LDA gives the (010) surface of Ti2N2O [Cmc21] (12.0 Å film) an electron affinity (EA) of 3.0 eV. PBEsol+D3 predicts that a 2D slab of BiSbTe$_3$ [#12] (2 ML) has an IP of 4.7 eV. GGA-PBEsol gives magnesium telluride [#139] (ε$_{biaxial}$ = +1.5%, strain plane (001)) a lattice parameter a of 4.239 Å and a c of 5.862 Å. GGA-PBEsol predicts that a (100)-oriented LiGaSSe surface [#31] (film thickness 7.8 Å) has a γ$_{surf}$ of 0.3 J/m2. GGA-PBEsol gives a (110)-oriented α-LiBi surface (film thickness 9.4 Å) a work function Φ of 3.8 eV. r²SCAN+D4 gives MgSbSe$_3$ [#148] a conduction-band effective mass of 0.52 m0. GGA-PBEsol gives a (11$\bar{2}$0)-oriented ordered Zr$_{0.5}$Ti$_{0.5}$N surface [#166] (film thickness 4.7 Å) a γ$_{surf}$ of 3.0 J/m2. GGA-PBE predicts that RbCd$_4$As$_3$ [#12] has an electronic density of states near the Fermi level (within about 0.4 eV) of 0.071 states/eV per atom. GGA-PBE predicts that a (11$\bar{2}$0)-oriented In$_3$PAs$_2$ surface [#156] (film thickness 4.3 Å) has a theoretical band-gap energy of 1.7 eV. In experiments on bulk In3PAs2 (alloy, F-43m), the band gap is 0.7 eV (0 K, transmission edge and photoluminescence). LAK predicts that CsSrBrCl$_2$ [#99] has a formation energy per atom of -2.6 eV per atom. rev-vdW-DF2 gives a neutral vacancy on the Zr sublattice in ordered Zr$_{0.5}$Ti$_{0.5}$H [#47] (32-site supercell, all Δμ = 0 relative to the elemental phases) (remark: doubtful: it includes the strain energy of another functional's geometry) an E$_{form}$ of 2.0 eV. GGA-PBEsol predicts that a neutral Ge-on-Si antisite (site 4 of 4) in GeSi4C5 [P3m1] (40-atom cell, from the pure elements) has an E$_{form}$ of 1.3 eV.